Task: estimate the HSE result for rhombohedral KCsGe$_{2}$I$_{6}$ [R3, rhombohedral].
Answer: calculated band-gap energy 1.49 eV

Task: estimate the r²SCAN result for hexagonal OsRe$_{5}$C$_{2}$ [P$\bar{6}$m2, hexagonal].
Answer: calculated density 19.41 g/cm³, cohesive energy (E$_{coh}$) 7.69 eV/atom and N(E$_{F}$) 0.38 per eV per atom

Q: What does r²SCAN give for NaFeO3 [Pm-3m]?
A: The calculated band-gap energy is 0.00 eV.

Task: estimate the r²SCAN result for hexagonal Pt$_{5}$La [P6/mmm, hexagonal].
Answer: ΔE$_{f}$ -0.82 eV/atom

Task: estimate the r²SCAN result for tetragonal Ni$_{3}$La$_{4}$O$_{10}$ [I4/mmm, tetragonal].
Answer: mean atomic volume 12.1 Å3/atom
In the lab, Ni3La4O10 (Cmce) shows a volume of 12.16 Å³/atom (diffraction).

Task: estimate the r2SCAN+rVV10 result for Co(IO3)3 [P63].
Answer: ΔE$_{f}$ -0.52 eV/atom

Q: What does r2SCAN+rVV10 give for orthorhombic Pd$_{4}$RbS$_{2}$ [Cmmm, orthorhombic] (remark: the magnetic order is undecided)?
A: The magnetic moment per atom is 0.06 μB per atom.

Task: estimate the r²SCAN result for cubic HfCo$_{2}$Si [Fm$\bar{3}$m, cubic].
Answer: calculated density 10.39 g/cm³, formation energy with respect to competing phases 70 meV per atom, cohesive energy (E$_{coh}$) 5.69 eV/atom and N(E$_{F}$) 0.17 per eV per atom

Task: estimate the r²SCAN result for trigonal Cu$_{6}$S$_{5}$ [P$\bar{3}$m1, trigonal].
Answer: site magnetic moment (max.) 0.26 Bohr magnetons, spontaneous magnetization 0.08 T, magnitude of the spin polarisation of the Fermi-level density of states 42 % and energy change from FM to the most stable non-FM ordering 6 meV per magnetic atom

Task: estimate the HSE result for monoclinic AgLuF$_{4}$ [P2$_{1}$/m, monoclinic].
Answer: ΔE$_{f}$ -3.17 eV/atom

Q: What does r2SCAN+rVV10 give for rhombohedral ordered AsSe$_{3}$S$_{3}$ [R32, rhombohedral] (remark: the crystal is unstable)?
A: The negative of the reaction energy for O$_{2}$ uptake is 4.87 eV per molecule.

Task: estimate the r²SCAN result for hexagonal Al$_{2}$Be$_{3}$NiTi$_{3}$ [P$\bar{6}$2m, hexagonal].
Answer: mean atomic volume 13.2 Å3/atom

Task: estimate the r²SCAN result for tetragonal Tl$_{5}$Se$_{2}$Br [I4/mcm, tetragonal].
Answer: calculated E$_{g}$ (direct) 0.60 eV

Q: What does r2SCAN+U give for Ag3Mn2F7 [Amm2]?
A: The site magnetic moment (max.) is 4.22 Bohr magnetons, the spontaneous magnetization is 0.00 T and the energy change from FM to the most stable non-FM ordering is -5 meV per magnetic atom.

Q: What does r²SCAN give for hexagonal IrRe$_{3}$Hf$_{2}$ [P6$_{3}$/mmc, hexagonal]?
A: The ΔE$_{f}$ is -0.56 eV/atom.

Task: estimate the r²SCAN result for chalcopyrite In$_{0.5}$Ga$_{0.5}$P [I$\bar{4}$2d, tetragonal].
Answer: magnetic moment per atom 0.00 μB per atom

Task: estimate the r²SCAN result for hexagonal RuK$_{3}$O$_{5}$ [P6$_{3}$mc, hexagonal].
Answer: magnetic moment per atom 0.00 μB per atom

Q: What does GGA-PBE give for orthorhombic NiSeO$_{4}$ [Cmcm, orthorhombic]?
A: The mean atomic volume is 12.1 Å3/atom.
Measurements on NiSeO4 (Cmcm) find a volume of 11.58 Å³/atom (diffraction).

Task: estimate the r²SCAN result for cubic ReLiO$_{4}$ [F$\bar{4}$3m, cubic].
Answer: mean atomic volume 25.1 Å3/atom
In the lab, ReLiO4 (P-1) shows a volume of 14.47 Å³/atom (diffraction).

Task: estimate the PET-MAD, harmonic (on a structure that the potential relaxed and DFT didn't) result for Ni6GeBi3S4 [Cm].
Answer: frequency of the softest zone-centre optic mode with a machine-learning interatomic potential (negative when imaginary) 55 cm-1, highest zone-centre mode wavenumber from an ML force field neglecting LO/TO splitting 379 cm-1, lowest phonon frequency at cell-doubling wavevectors from a machine-learning potential (negative if imaginary) 26 cm-1, largest imaginary phonon frequency from a machine-learning potential (given as negative, 0 if none) 0 cm-1, phonon ω$_{max}$ (MLIP) 382 cm-1 and average phonon frequency from a machine-learning interatomic potential 165 cm-1

Q: What does GGA-PBE give for cubic La$_{4}$Ge$_{3}$ [I$\bar{4}$3d, cubic]?
A: The mean atomic volume is 29.5 Å3/atom.

Q: What does r²SCAN give for rock salt YTe [Fm$\bar{3}$m, cubic]?
A: The mean atomic volume is 29.3 Å3/atom.
In experiments on it, the volume is 28.57 Å³/atom (diffraction).

Task: estimate the GGA-PBE result for MnSCl [Pmmn].
Answer: mean atomic volume 24.0 Å3/atom

Task: estimate the r²SCAN result for Ca2Hf2Ge2O [I4/mmm].
Answer: calculated density 6.78 g/cm³, formation energy with respect to competing phases 139 meV per atom, cohesive energy (E$_{coh}$) 5.25 eV/atom and N(E$_{F}$) 0.43 per eV per atom

Task: estimate the r2SCAN+rVV10 result for tetragonal Mn$_{3}$Rb$_{2}$Te$_{4}$ [P4$_{2}$/mcm, tetragonal].
Answer: ΔE$_{f}$ -0.91 eV/atom

Q: What does r²SCAN give for orthorhombic Al$_{2}$Ru$_{3}$B$_{2}$ [Cmmm, orthorhombic]?
A: The ΔE$_{f}$ is -0.51 eV/atom.

Q: What does r²SCAN give for LiHg3 [P63/mmc]?
A: The calculated density is 11.76 g/cm³, the cohesive energy (E$_{coh}$) is 0.95 eV/atom and the N(E$_{F}$) is 0.27 per eV per atom.

Q: What does r2SCAN+U give for rhombohedral MoVF$_{6}$ [R3, rhombohedral]?
A: The site magnetic moment (max.) is 1.76 Bohr magnetons, the spontaneous magnetization is 0.00 T and the energy change from FM to the most stable non-FM ordering is -10 meV per magnetic atom.

Task: estimate the r2SCAN+U fit to orders, Monte Carlo result for rhombohedral NiMnC$_{2}$O$_{6}$ [R$\bar{3}$, rhombohedral] (transition: Curie).
Answer: T$_{C}$ (energy-mapping method) 31 K

Task: estimate the GGA-PBE result for hexagonal SnAuEr [P6$_{3}$mc, hexagonal] (remark: 4f moments left out).
Answer: magnetic moment per atom 0.00 μB per atom

Task: estimate the r²SCAN result for monoclinic UCa$_{3}$O$_{6}$ [P2$_{1}$/c, monoclinic].
Answer: magnetic moment per atom 0.00 μB per atom

Task: estimate the r²SCAN result for rhombohedral Na$_{3}$ScO$_{2}$N$_{6}$ [R$\bar{3}$m, rhombohedral].
Answer: ΔE$_{f}$ -1.10 eV/atom